When SrGa6 (P4/nbm) is calculated with DFT (PBEsol), the a-axis lattice constant is 6.038 Å, the length of lattice vector c is 7.779 Å, the D_calc is 5.926 g/cm^3, the mean distance to the closest neighbouring atom is 2.600 Å and the minimum distance between any two atoms is 2.463 Å.
When BaPtZn (P-6m2) is calculated with r2SCAN meta-GGA, the a-axis lattice constant is 4.420 Å, the length of lattice vector c is 4.627 Å, the D_calc is 8.438 g/cm^3, the mean distance to the closest neighbouring atom is 2.849 Å and the minimum distance between any two atoms is 2.552 Å.
When In on the Sn site in Pd5SnP (P4/mmm) (sublattice concentration 1/4) is calculated with r2SCAN meta-GGA, the a-axis lattice constant is 3.956 Å, the length of lattice vector c is 6.964 Å, the mean distance between the dopant and its 12 nearest neighbours is 2.851 Å and the volumetric strain based on volume per atom is -0.194 %.
When Ca3GeN3 (R-3) is calculated with r2SCAN meta-GGA, the a-axis lattice constant is 9.176 Å and the length of lattice vector c is 9.289 Å. Experimentally, it has a = 9.208, c = 9.268 Å (powder X-ray diffraction).
When Si on the Sn site in PtPd9Sn2 (P4/mmm) (sublattice concentration 1/8) is calculated with r2SCAN meta-GGA, the a-axis lattice constant is 3.965 Å, the length of lattice vector c is 11.92 Å, the mean distance between the dopant and its 12 nearest neighbours is 2.800 Å and the volumetric strain based on volume per atom is -0.248 %.
We ran r2SCAN meta-GGA on MoRu2Si (P4/mmm) and found that its a-axis lattice constant is 2.860 Å, its length of lattice vector c is 6.563 Å, its D_calc is 10.09 g/cm^3, its mean distance to the closest neighbouring atom is 2.543 Å and its minimum distance between any two atoms is 2.478 Å.
We ran DFT (PBEsol) on InCrO2 (R-3m) and found that its a-axis lattice constant is 2.983 Å and its length of lattice vector c is 19.63 Å.
We ran r2SCAN meta-GGA on Sc on the Ti site (site 1 of 3) in Ti3Ta4NbC4 (P3m1) (x_Sc = 16.7%) and found that its a-axis lattice constant is 3.103 Å, its length of lattice vector c is 19.88 Å, its mean distance between the dopant and its 3 nearest neighbours is 2.269 Å and its volumetric strain based on volume per atom is 1.512 %.
We ran r2SCAN meta-GGA on Hf on the Nb site in Sr3Nb4O12 (Im-3) (sublattice concentration 1/8) and found that its a-axis lattice constant is 8.006 Å, its mean distance between the dopant and its 6 nearest neighbours is 2.071 Å and its volumetric strain based on volume per atom is 0.462 %.
When Sr2CuO2ClBr (I4mm) is calculated with r2SCAN meta-GGA, the a-axis lattice constant is 3.960 Å, the length of lattice vector c is 16.89 Å, the D_calc is 4.843 g/cm^3, the mean distance to the closest neighbouring atom is 2.448 Å and the minimum distance between any two atoms is 1.980 Å.
We ran r2SCAN meta-GGA on Cu on the Ag site in Mg2AgO6I (R3) (sublattice concentration 1/4) and found that its a-axis lattice constant is 5.282 Å, its length of lattice vector c is 14.51 Å, its mean distance between the dopant and its 3 nearest neighbours is 1.993 Å and its volumetric strain based on volume per atom is -0.914 %.
We ran r2SCAN meta-GGA on Bi on the Sn site in RbCrSnSe4 (Pm) (sublattice concentration 1/4) and found that its a-axis lattice constant is 6.589 Å, its unit cell dimension b is 3.867 Å, its length of lattice vector c is 8.553 Å, its mean distance between the dopant and its 6 nearest neighbours is 2.833 Å and its volumetric strain based on volume per atom is 1.180 %.
We ran r²SCAN+rVV10 on vanadium on the Sb site (3-fold site) in stibnite (antimony trisulfide) (x_V = 6.25%) and found that its a-axis lattice constant is 11.57 Å, its unit cell dimension b is 3.853 Å, its length of lattice vector c is 10.79 Å, its mean distance between the dopant and its 3 nearest neighbours is 2.472 Å and its volumetric strain based on volume per atom is -2.541 %.
When Cl substituting for Br in CsScMnBr6 (P312) (16.7% Cl) is calculated with HSE06 hybrid DFT, the a-axis lattice constant is 6.933 Å, the length of lattice vector c is 8.135 Å, the mean distance between the dopant and its 2 nearest neighbours is 2.523 Å and the volumetric strain based on volume per atom is -2.830 %.
We ran r2SCAN meta-GGA on In2Ga3P3S3 (Pmm2) and found that its a-axis lattice constant is 3.898 Å, its unit cell dimension b is 11.93 Å, its length of lattice vector c is 5.481 Å, its D_calc is 4.092 g/cm^3, its mean distance to the closest neighbouring atom is 2.348 Å and its average distance between Ga and its 4 nearest neighbours is 2.355 Å.
When InGaNAs (Cm) is calculated with r2SCAN meta-GGA, the a-axis lattice constant is 13.83 Å, the unit cell dimension b is 3.731 Å and the length of lattice vector c is 6.548 Å.